Cu3AsO2Se2 (C2); LDA; density of states N(E) averaged over approximately E_F ± 0.2 eV: 0.611 states/eV per atom
wurtzite cadmium telluride (P6₃mc), under uniaxial strain of +1% in the [0001] direction, other dimensions fixed; LDA (remark: without LO-TO splitting); highest-frequency Γ mode without LO–TO splitting: 151 cm^-1 [experiment: unstrained CdTe (F-43m): highest zone-centre phonon = 141 cm⁻¹ (Raman scattering)]
Mg3CdO4 (Pmmm), +1.5% uniaxial strain along [100]; HSE06; mean atomic volume: 10.5 Å3/atom
AuBa₂As (Fm3̄m); AM05; theoretical band gap E_g: 0.47 eV
Rb2CaF4 (I4/mmm); r²SCAN (remark: doubtful); m_h* (harmonic average over directions): 5.423 m_0
AlInPAs (Pmm2), +1.5% [001] uniaxial strain; GGA-PBEsol; strain energy E_s: 1.023 meV atom⁻¹; uniaxial stress (+ tensile, − compressive): 0.928 GPa
Mn₄Mg₄Si₃Ge (I4mm), +1% [110] uniaxial strain; PET-OMat-S (machine-learned potential) (remark: not the ground state); strain energy E_s: 0.456 meV atom⁻¹; uniaxial stress (+ tensile, − compressive): 0.932 GPa
ordered InP₀.₇₅Sb₀.₂₅ (Pmm2); r²SCAN (remark: doubtful: the gap is so narrow that the bands may be inverted); m_e*: 0.04 m_0
ordered CdS₀.₅Se₀.₅ (P3m1); HSE06 (remark: doubtful: it includes the strain energy of another functional's geometry); E_form: -0.74 eV/atom
RuMn₄Ta (F4̄3m), ε_biax = +1% in the (111) plane; HSE06; lowest optical phonon frequency at Γ (imaginary shown as negative): 150.5 cm^-1
CdTlFCl₂ (P2₁/m); r²SCAN+rVV10; mean atomic volume: 24.2 Å3/atom
Ca4SnP (P4/mmm); HSE12+SOC; theoretical band gap E_g: 0.00 eV
AlIn₅ (C2/m); GGA-PBEsol (remark: without LO-TO splitting); highest-frequency Γ mode without LO–TO splitting: 136 cm^-1
Mg2ZnCdPt2O8 (Imm2); r²SCAN; mean atomic volume: 11.6 Å3/atom
NbRhCo2 (P4/mmm); GGA-PBEsol; mean atomic volume: 12.5 Å3/atom
AuKSe₂ (P4/mbm), ε_biax = -1% in the (100) plane; BEEF-vdW; mean atomic volume: 29.3 Å3/atom [experiment: unstrained AuKSe2 (P4/mbm): volume = 27.16 Å³/atom (diffraction)]